Simulation summary

Compound  Space group  Case  Theory  Result  experiment
orthorhombic AuCu  Pmma, no. 51  -  MACE-MPA-0 (machine-learned potential)  total-energy difference E − E_I41/amd -14.39 meV per atom  -
hexagonal tungsten silicide  P6222, no. 180  -1% biaxial strain in the (10-10) plane  r2SCAN+D3(BJ)  energy relative to the unstrained structure 4.769 meV per atom; average in-plane normal stress (+ tensile, − compressive) -5.910 GPa  -
tetragonal HfRuPdGa  I-4m2, no. 119  -  GGA-PBEsol  cell volume per atom 15.3 A^3/atom  -
chalcopyrite magnesium silicon nitride  I-42d, no. 122  +4.5% uniaxial strain along [110], other dimensions held  HSE06  calculated minimum direct band gap 4.946 eV  MgSiN2 (Pna21): smallest direct gap = 6.35 eV (film, optical transmittance)